HSE06 run on CuCr2O4 (space group Fd-3m) finished: highest spin magnetic moment among all atomic sites = 2.825 μB [measured: CuCr2O4 (Fddd): ordered moment = 2.61 μB (for Cr, 2 K, neutron powder diffraction)]
r²SCAN+SOC run on monoclinic AmI2 (americium iodide) (space group P21/c) finished: highest spin magnetic moment among all atomic sites = 6.751 μB, largest orbital moment magnitude on any atom = 0.028 μB
PET-OMat-S (machine-learned potential) run on trigonal intermetallic Ta3VCr7Al (space group P3m1), neutral Cr monovacancy (site 2 of 3), pure-element reservoirs, 36-atom supercell finished: E_form = 2.62 eV
LDA run on monoclinic In5Ga2As7 (indium gallium arsenide) (space group Cm) finished: calculated electronic gap between occupied and empty levels = 0.000 eV
optB86b-vdW run on tetragonal CaScSb (calcium scandium antimonide) (space group I4/mmm) finished: density of electronic states g(E) within roughly 0.4 eV on either side of the Fermi level = 1.018 states/eV per atom
r2SCAN run on hexagonal intermetallic LaIr3Ni2 (space group P6/mmm), neutral Ir on the Ni site, pure-element reservoirs, 36-atom supercell finished: E_form = 0.41 eV
PBEsol run on tetragonal MgBi2O6 (magnesium bismuth oxide) (space group P42/mnm), Co on the Mg site, substituted fraction x = 1/4 (remark: doubtful: the moment doesn't fit the electron count, so bands are partly filled on this k-mesh) finished: calculated electronic gap between occupied and empty levels = 0.000 eV
r²SCAN+rVV10 run on monoclinic Mo2SeTe3 (space group P2/m), As on the Se site, substituted fraction x = 1/4 finished: cell parameter a = 6.036 angstrom, length of lattice vector b = 3.501 angstrom, lattice constant c = 13.75 angstrom, mean distance between the dopant and its 3 nearest neighbours = 2.515 angstrom, change in average atomic volume = -0.917 %
PBEsol run on tetragonal intermetallic CuCo3Al2 (space group P4/mmm) finished: B_0 = 196 GPa
HSE06 run on TiS2I2, vanadium on the Ti site in a sheet, substituted fraction x = 1/8 finished: cell parameter a = 7.141 angstrom, length of lattice vector b = 11.86 angstrom, distance between the outermost atomic planes = 3.844 angstrom, mean distance between the dopant and its 4 nearest neighbours = 2.423 angstrom, relative change in area per atom = -0.326 %
r²SCAN+rVV10 run on orthorhombic CdSnSCl2 (space group Cmcm) finished: cell parameter a = 3.989 angstrom, length of lattice vector b = 12.93 angstrom, lattice constant c = 9.544 angstrom, calculated density = 4.508 g/cm^3, average nearest-neighbor distance = 2.643 angstrom, average nearest-neighbor distance around Cd (CN = 6) = 2.670 angstrom [measured: CdSnSCl2 (orthorhombic): density = 4.491 g/cm³ (calculated from X-ray cell)]
r2SCAN run on Cr3Si-type Nb3Pt, Hf on the Nb site, substituted fraction x = 1/24 finished: density of electronic states g(E) within roughly 0.4 eV on either side of the Fermi level = 1.008 states/eV per atom
r2SCAN run on monoclinic La3NTeSe (space group P21/m), (110) facet, 3.8 Å slab finished: γ_surf = 0.69 J/m²
r²SCAN+SOC run on La2Rh4AlGe3 (space group P-4m2), neutral Al-on-La antisite, 40-atom cell finished: density of electronic states g(E) within roughly 0.4 eV on either side of the Fermi level = 0.531 states/eV per atom
MS0 run on trigonal intermetallic Mg3Y2Au4 (space group P-3m1), (10-10) facet, 12.3 Å slab (remark: doubtful: it includes the strain energy of another functional's geometry) finished: γ_surf = 1.19 J/m²
HSE06 run on monoclinic Li5AgV2S6Se2 (space group Cm) finished: absorption edge at α = 10 μm⁻¹ = 2.939 eV, reflectance at 589 nm = 14.90 %, RI at 589 nm = 2.257, Im(ñ) at 589 nm = 0.000, RI at 193 nm = 1.445, Im(ñ) at 193 nm = 1.240
r2SCAN run on MgScS2 (space group R-3m), (11-20) surface, 3.6 Å film finished: density of electronic states g(E) within roughly 0.2 eV on either side of the Fermi level = 0.842 states/eV per atom
r2SCAN run on orthorhombic Sr4Ga3Ge (strontium gallium germanide) (space group Pmm2), Ca on the Sr site (next to 5 Ga and 2 Ge), substituted fraction x = 1/16 finished: cell parameter a = 4.344 angstrom, length of lattice vector b = 4.726 angstrom, lattice constant c = 11.81 angstrom, mean distance between the dopant and its 7 nearest neighbours = 3.329 angstrom, change in average atomic volume = -0.905 %
PET-OMat-S (machine-learned potential) run on monoclinic intermetallic LaPd2Sn2 (space group C2/m), (100) facet, 8.4 Å slab finished: γ_surf = 0.84 J/m²
PBEsol run on orthorhombic intermetallic Ba4PdAg3 (space group Pmm2), In on the Pd site, substituted fraction x = 1/4 finished: substitution energy = 0.29 eV
r²SCAN+D3(BJ)-ATM run on rhombohedral Mg2Cd3S4Te (space group R3m), neutral Cd on the Mg site (next to 1 S and 3 Te), pure-element reservoirs, 40-atom supercell finished: E_form = 1.27 eV
r²SCAN+rVV10 run on monoclinic TiAlTa2C4 (titanium aluminum tantalum carbide) (space group P2/m), neutral Ti on the Al site, pure-element reservoirs, 32-atom supercell (remark: doubtful) finished: E_form = -2.81 eV
HSE06 run on intermetallic HfZr2Rh3, (001)-oriented slab, thickness ≈ 15 Å, indices referred to the ordered cell, Ir substituted for the outermost Rh (remark: doubtful) finished: vacuum work function = 3.98 eV
LDA run on chalcopyrite ZnGeAs2 (space group I-42d), Cr substituting for Ge, 1 in 8 finished: total spin moment per cell = 2 μB, highest spin magnetic moment among all atomic sites = 2.372 μB
r²SCAN+D3(BJ)-ATM run on rhombohedral intermetallic Au2Ag2In (space group R3m), neutral Ag monovacancy (next to 9 Ag and 3 In), 35 atoms per supercell (remark: doubtful) finished: density of electronic states g(E) within roughly 0.4 eV on either side of the Fermi level = 0.313 states/eV per atom
r2SCAN run on monoclinic intermetallic La8RuIrPt2 (space group P2/m), neutral Pt monovacancy, 24 atoms per supercell finished: average outward relaxation of the first-neighbor shell around the defect = -0.010 angstrom, max. displacement of host atoms = 0.131 angstrom
PBEsol run on tetragonal Rb2Cu2TiS4 (rubidium copper titanium sulfide) (space group P42/mcm), Cd on the Cu site, substituted fraction x = 1/8 finished: substitution energy = 1.28 eV
HSE06 run on rhombohedral Pt2AgB (platinum silver boride) (space group R3m), (11-20) facet, 7.6 Å slab finished: density of electronic states g(E) within roughly 0.2 eV on either side of the Fermi level = 0.295 states/eV per atom
HSE06 run on tetragonal Hg5S2Se2Te (space group I-4m2), (100) facet, 4.3 Å slab finished: calculated E_g^dir = 1.592 eV
HSE06 run on rhombohedral NdTlSe2 (neodymium thallium selenide) (space group R-3m) (remark: not the ground state) finished: magnetic moment per atom = 0.75 μB/atom
AM05 run on monoclinic Ba2Ag2Zn4GaPb (space group C2) finished: density of electronic states g(E) within roughly 0.4 eV on either side of the Fermi level = 0.496 states/eV per atom
rev-vdW-DF2 run on RuIr3Si2 (space group Pmc21), Au substituting for Ir (next to 6 Ir, 2 Ru and 5 Si), 1 in 12 finished: density of electronic states g(E) within roughly 0.4 eV on either side of the Fermi level = 0.506 states/eV per atom